First-principles data

Crystal & Space group & System & Theory & Remark & Volume [Å³ per atom] & experiment \\
\hline
tetragonal MoGeSi & I4mm, tetragonal & - & SevenNet-0 (machine-learned potential) & - & 14 & - \\
TiO2 & Fd-3m & - & DFT-PBE & - & 25 & TiO2 (P42/mnm): volume = 10.38 Å³/atom (diffraction) \\
orthorhombic CsPbI$_{2}$Br & Pmmm, orthorhombic & Pmmm prior to relaxation & revPBE+D3 & - & 47 & CsPbI2Br (P21/m): volume = 48.16 Å³/atom (295 K, diffraction) \\
cubic ordered Sn$_{0.75}$Si$_{0.25}$C & P$\bar{4}$3m, cubic & +0.8% (001) biaxial strain & DFT (LDA) & - & 14 & - \\
rhombohedral YSc$_{3}$GaN$_{5}$ & R3m, rhombohedral & - & DFT-PBEsol & - & 11 & - \\
SrZrO3 & P4mm & at 6 GPa & rigid-ion Morse (force field) & doubtful & 14 & SrZrO3 (Pnma) at ambient pressure: volume = 13.79 Å³/atom (diffraction) \\
CaNdMn2O6 & Pmn21 & - & PBE+U & - & 12 & - \\
zinc-blende FeN & F$\bar{4}$3m, cubic & uniaxial strain ∥ [110]: +0.8% & optB88-vdW & - & 10 & unstrained FeN (F-43m): volume = 9.99 Å³/atom (diffraction) \\
GeBi2S2Te2 & R3m & - & rev-vdW-DF2 & - & 28 & - \\
rhombohedral WSSe & R3m, rhombohedral & -0.75% (0001) biaxial strain & SevenNet-l3i5+D3(BJ) (machine-learned potential) & - & 18 & - \\
KBiTi2O6 & Fm-3m & - & DFT-PBE & - & 12 & - \\
AlNbO4 & I-4m2 & - & DFT-PBEsol & - & 11 & - \\